Within r2SCAN-L, As$_{Se}$ in ordered Mg$_{0.75}$Cd$_{0.25}$Se [P$\bar{4}$3m] (1/16 substitution) is found to have a calculated largest spacing between adjacent energy levels near the Fermi level of 2.010 eV and a calculated HOMO-LUMO energy gap ΔE$_{HL}$ of 0.000 eV.

Within HISS, an AsPt(10$\bar{1}$0) slab [P6$_{3}$/mmc] (6.7-Å-thick slab) is found to have a WF of 5.2 eV.

Within HSE12s, BMg$_{3}$N$_{3}$ [P4/mmm] is found to have a calculated E$_{gap}$ of 1.4 eV.

CeKS$_{4}$Si [P2$_{1}$] was studied in mBEEF, where its largest single-site spin moment (m$_{max}$) equals 0.961 Bohr magnetons.

Within r2SCAN+SOC, YHf2Zr3N6 [P-1] is found to have a near-Fermi-level density of states (DOS, window half-width ≈ 0.4 eV) of 0.294 states/eV per atom.

Within HISS, a Cu$_{2}$Li$_{2}$S$_{4}$Ti(001) slab [I$\bar{4}$2m] (11.2-Å-thick slab) (remark: doubtful: it includes the strain energy of another functional's geometry) is found to have a surface energy of 0.4 J/m^2.

Al$_{3}$As$_{4}$Ga$_{3}$Sb$_{2}$ [Pmm2] was studied in HSE06, where its calculated largest spacing between adjacent energy levels near the Fermi level equals 1.201 eV and its calculated HOMO-LUMO energy gap ΔE$_{HL}$ equals 1.201 eV.

La$_{Sc}$ in BiPSc$_{2}$ [R$\bar{3}$m] (1/14 substitution) was studied in PET-OMAD-S (machine-learned potential), where its substitution energy equals 0.3 eV.

Ag$_{Au}$ in AuNiSb [F$\bar{4}$3m] (1/8 substitution) was studied in SCAN+rVV10, where its substitution energy equals 0.2 eV.

a F$_{6}$MgSn(11$\bar{2}$0) slab [R$\bar{3}$] (10.6-Å-thick slab) was studied in r²SCAN, where its surface energy equals 0.8 J/m^2.

AuCr$_{4}$GaS$_{8}$ [F$\bar{4}$3m] was studied in r²SCAN (remark: not the ground state), where its largest single-site spin moment (m$_{max}$) equals 2.892 Bohr magnetons.

a BeBr$_{4}$Cu$_{2}$(100) slab [I$\bar{4}$2m] (5.6-Å-thick slab) was studied in PBEsol, where its calculated E$_{gap}$ equals 2.5 eV.

an ordered InAs$_{0.5}$Sb$_{0.5}$(110) slab [Pmc2$_{1}$] (15.4-Å-thick slab) was studied in HSEsol, where its calculated E$_{gap}$ equals 0.9 eV. As measured, InAs0.5Sb0.5 (alloy, zinc blende, F-43m) has a band gap of 0.11 eV (film, 5 K, magneto-infrared transmission).

Within r²SCAN, Ag$_{2}$LaZn$_{10}$ [P$\bar{1}$] is found to have a length of lattice vector a of 5.245 Å, a lattice parameter b of 6.904 Å and a unit-cell parameter c of 6.938 Å.

Within HSE06, Te$_{Sb}$ in half-Heusler RhSbTh (1/8 substitution) (remark: doubtful: it includes the strain energy of another functional's geometry) is found to have a substitution energy of 0.6 eV.

Within HISS, Mo$_{6}$VW$_{5}$ [Immm] is found to have a calculated E$_{gap}$ of 0.0 eV.

Within r²SCAN, TaNb3Ni4 [I4mm] is found to have a transverse acoustic velocity v$_{T}$ in polycrystalline form of 2.675 km s⁻¹ and a θ$_{D}$ from the mean sound velocity of 368.3 K.

Within r2SCAN+rVV10, Cd$_{2}$Mn$_{3}$Sc$_{2}$Zn$_{2}$ [Fmm2] is found to have a calculated E$_{gap}$ of 0.0 eV.

Ag$_{2}$Au$_{6}$Sn [Imm2] was studied in SevenNet-l3i5 (machine-learned potential), where its B$_{0}$ equals 103 GPa.

A neutral Si vacancy (site 9 of 9) in Ge3Si13 [Pmm2] (32-atom cell, Ge-rich) was studied in MACE-MPA-0 (machine-learned potential), where its formation energy equals 2.3 eV.

O$_{9}$ScSr$_{3}$Ti$_{2}$ [P$\bar{3}$m1] was studied in EV93, where its near-Fermi-level density of states (DOS, window half-width ≈ 0.4 eV) equals 0.455 states/eV per atom.

V$_{Y}^{0}$ in YZn$_{4}$Zr [F$\bar{4}$3m] (24-atom host supercell, chemical potentials taken from the elemental phases) was studied in HSE06 (remark: doubtful: it includes the strain energy of another functional's geometry), where its formation energy equals 1.7 eV.

H$_{i}^{0}$ in CdHgS$_{3}$Zn [Pmm2] (24-atom host supercell, chemical potentials taken from the elemental phases) was studied in PET-OMAD-S (machine-learned potential), where its formation energy equals 0.9 eV.

Within PET-OMAD-S (machine-learned potential), C$_{7}$Mo$_{2}$Ti$_{5}$ [R$\bar{3}$m] is found to have a B$_{0}$ of 277 GPa.